Simulation summary

DFT-LDA gives Mg3BN3 (P4/mmm) (+1% biaxial strain in the (001) plane) a strain energy of 1.549 meV atom⁻¹ and a direction-averaged in-plane stress σip (positive for tension) of 2.895 GPa.
MACE-MPA-0 (machine-learned potential) predicts that ScRh2NiB (P4/mmm) (+3% biaxial strain in the (110) plane, other dimensions held) (remark: without LO-TO splitting) has a highest-frequency Γ mode without LO–TO splitting of 468 cm⁻¹.
r2SCAN meta-GGA predicts that TlAgGeF₆ (P312, No. 149) has an a of 5.885 angstrom, a mass per unit volume of 5.159 g cm⁻³, a ⟨dNN⟩ of 1.989 angstrom, a distance from germanium to the closest atom in its first coordination shell of 1.808 angstrom and a d_max from Ge to its first coordination shell of 1.808 angstrom.
DFT-LDA gives β1-Cu3Al (Fm-3m) (+2% biaxial strain in the (111) plane) a mean density of states in a window of roughly ±0.2 eV centred on EF of 0.258 states/eV per atom, an average vF of 12.01 10⁵ m/s, a strain energy of 11.17 meV atom⁻¹ and a direction-averaged in-plane stress σip (positive for tension) of 7.380 GPa.
HISS+SOC predicts that Zn₂Hg₂CdO₅ (R3m, No. 160) has an electron effective mass m* of 0.20 m_e.
HSE06 hybrid DFT gives AgAuSc (I4mm, No. 107) (+1% [110] uniaxial strain) a computed E_gap of 0.0 eV.
HSE06 hybrid DFT predicts that AlYO₃ (P3m1, No. 156) has a computed E_gap of 4.4 eV.
DFT (PBEsol) gives Zr₄Si₄Se₃S (I4mm, No. 107) an aggregate shear-wave velocity VS of 3.572 km/s and a Debye temperature derived from elastic moduli of 451.7 K.
rev-vdW-DF2 predicts that Ir4NiSi2 (R-3m) (+4.5% biaxial strain in the (0001) plane) has a mean density of states in a window of roughly ±0.2 eV centred on EF of 0.667 states/eV per atom.
r2SCAN meta-GGA predicts that YCuS2 (P-421m) has a volume of 21 Å³/atom. Measurements on YCuS2 (Pnma) find a volume of 21.06 Å³/atom (diffraction).
HSE06 hybrid DFT gives Ti2Cu2C (R-3m) (on the lattice of Ti2Au2C) a mean density of states in a window of roughly ±0.2 eV centred on EF of 0.365 states/eV per atom.
MACE-MPA-0 (machine-learned potential) gives Fe₃CrV₄ (C2, No. 5) an E_form of -0.1 eV per atom.
HSE06 hybrid DFT gives Sc₂CaSrN₂O₂ (Pm, No. 6) an E_form of -2.2 eV per atom.
MS-B86bl gives SiC (P3m1) a computed Eg (direct) of 3.045 eV. As measured, SiC (cubic, F-43m) has a smallest direct gap of 6.0 eV (300 K).
r2SCAN meta-GGA predicts that Ti6PdCd (Pm-3) has a mean density of states in a window of roughly ±0.2 eV centred on EF of 1.184 states/eV per atom.
GW (G₀W₀@PBE) gives PtS₂ (R3̄m, No. 166) (biaxially strained by -3.6% in the (0001) plane, cell otherwise fixed) a computed Eg (direct) of 1.341 eV.
AM05 predicts that half-Heusler PtTiGe (ε_biax = -0.8% in the (001) plane) has a strain energy of 1.142 meV atom⁻¹ and a direction-averaged in-plane stress σip (positive for tension) of -1.375 GPa.
rev-vdW-DF2 gives S (Cmme, No. 67) (under an applied pressure of 2 GPa) (remark: without LO-TO splitting) a highest-frequency Γ mode without LO–TO splitting of 716 cm⁻¹. Experiment gives S (orthorhombic (rhombic), Fddd) at ambient pressure a highest zone-centre phonon of 473 cm⁻¹ (polycrystal, 300 K, Raman-active Ag internal mode, Raman scattering).
r2SCAN meta-GGA predicts that ZrK₃NaSe₄ (P4̄3m, No. 215) (remark: doubtful) has a harmonic average of the effective mass of holes over crystal directions of 6.198 m_e.
r2SCAN-L gives Al₂SrH₂ (P3̄m1, No. 164) a volume of 17 Å³/atom. In the lab, it shows a volume of 16.75 Å³/atom (diffraction).
DFT (PBEsol) predicts that ordered MgS₀.₂Te₀.₈ (R3m, No. 160) has a volume of 31 Å³/atom.
DFT-LDA predicts that alpha-PbO2-type SnO2 (Pbcn) has a computed E_gap of 1.3 eV. In the lab, SnO2 (Pbcn) shows a band gap of 3.74 eV (film, optical transmission).
r2SCAN meta-GGA predicts that Au₂InSb (R3̄m, No. 166) (+1.6% [11̄00] uniaxial strain) has a wavenumber of the lowest-lying optical phonon at the Brillouin zone centre (negative if imaginary) of 78.87 cm⁻¹.
DFT (PBEsol) predicts that HgFe₂Y₃ (P4/mmm, No. 123) (remark: not the ground state) has an aggregate shear-wave velocity VS of 1.857 km/s and a Debye temperature derived from elastic moduli of 226.2 K.